Calculated properties

AsBrSe (P63mc, hexagonal)
functional: rMS-RPBEl
remark: doubtful: it includes the strain energy of another functional's geometry
energy of formation: -0.17 eV/atom

chalcopyrite CuAlS2 (I-42d), +3% uniaxial strain along [001], other dimensions held
functional: r²SCAN
mean distance to the nearest neighbour: 2.296 Å
shortest distance from Cu to its first shell of neighbours: 2.332 Å
longest distance from Cu to its first shell of neighbours: 2.332 Å

CuHfInIr (F-43m, cubic)
functional: AM05
volume: 16.3 Å³/atom

CaPtSrZn (F-43m, cubic)
functional: LAK
energy of formation: -0.55 eV/atom

ordered Hf0.25Zr0.75H2 (I4/mmm, tetragonal)
functional: PET-OMAD-S (machine-learned potential)
bulk modulus: 137 GPa

HfCuAl (Immm)
functional: PBEsol
lowest optical phonon at the zone centre (negative if imaginary): -58.23 cm⁻¹

CaZn3Ge (P4mm)
functional: HSE06
remark: without LO-TO splitting
top optical phonon: 213 cm-1

Ga2In2S3Se (P3m1, trigonal), at 1.5 GPa
functional: HSE06+D3
lowest optical phonon at the zone centre (negative if imaginary): 19.56 cm⁻¹

Au4Bi4SiSn (Pm, monoclinic)
functional: r²SCAN
remark: without LO-TO splitting
top optical phonon: 310 cm-1

B3Al2As4Sb (R3m)
functional: PBEsol
remark: without LO-TO splitting
top optical phonon: 651 cm-1

Cu3IrMg6Rh2 (C2/m, monoclinic), at 3 GPa
functional: LDA
density of states within about 0.4 eV of the Fermi level: 0.331 states/eV per atom

B2 RuTi, -4.5% uniaxial strain along [111], other dimensions held
functional: WC
density of states within about 0.2 eV of the Fermi level: 0.255 states/eV per atom
mean Fermi velocity: 7.495 10⁵ m/s

CsHS (I4/m, tetragonal)
functional: r²SCAN
lattice constant a: 8.290 Å
lattice constant c: 9.176 Å
density: 3.496 g/cm³
mean distance to the nearest neighbour: 1.981 Å
experiment: a = 8.202, c = 9.024 Å (powder diffraction)

AgSnGaF6 (P3), -3% biaxial strain in the (0001) plane
functional: HSE06+BSE
binding energy of the lowest direct exciton: 2.298 eV
energy of the lowest bright exciton: 4.560 eV
refractive index at 589 nm with excitons: 1.875

rutile GeO2 (P42/mnm)
functional: r²SCAN
static permittivity: 12.9
experiment: static permittivity = 14.5 (single crystal, in the basal plane, infrared reflectance)

Li2CdI4 (P-42m), +2.4% biaxial strain in the (001) plane
functional: LDA
energy relative to the unstrained cell: 1.403 meV/atom
mean in-plane stress, positive in tension: 0.260 GPa